Computed values

C₃H₅N₉ (P1̄, #2), (001) biaxial strain, ε = +1.5% by DFT (LDA) => calculated direct band gap 3.387 eV
TiCdBaSe₄ (P2₁/m, #11), (100) biaxial strain, ε = -1% by DFT-PBEsol => calculated direct band gap 1.392 eV
AlO (P4₁2₁2, #92) by DFT-HSE06 => calculated direct band gap 4.124 eV
ordered Ga₀.₅Sc₀.₅B₃N₄ (Pmm2, #25), P = 1 GPa by DFT-HSE06 => calculated direct band gap 0.949 eV
Sb8Se5STe6 (Cm), +3% uniaxial strain along [100], other dimensions held by HSE06+D3(BJ) => calculated direct band gap 0.760 eV
Ga₅InAsSb₅ (P3m1, #156), uniaxial strain ∥ [0001]: +1.2% by r2SCAN-L (remark: doubtful: the gap is so narrow that the bands may be crossed or inverted) => calculated direct band gap 0.022 eV
MgGeP2 (I-42d), at 3 GPa by DD-RSH-CAM => calculated direct band gap 2.000 eV; vs experimental value: MgGeP2 (sphalerite, F-43m) at ambient pressure: band gap 2.0 eV
C₆H₂Br₄ (P2₁/c, #14), fixed C₆H₂Cl₄ cell by DD-RSH-CAM => calculated direct band gap 5.516 eV
CB₄Cl₆O (R3m, #160), P = 1 GPa by r2SCAN+D3(BJ) => calculated direct band gap 4.487 eV
Sb₂O₃ (P2₁/c, #14) by HSE06@PBE => calculated direct band gap 3.424 eV; vs experimental value: Sb2O3 (Pccn): band gap 3.32 eV (powder, UV-Vis diffuse reflectance)
ordered CaSn₀.₅Ge₀.₅O₃ (I4/m, #87) by DFT-r2SCAN => calculated direct band gap 2.831 eV
ordered Mg₀.₂₅Cd₀.₂₅Hg₀.₅Se (P3m1, #156) by PBEsol0 => calculated direct band gap 1.113 eV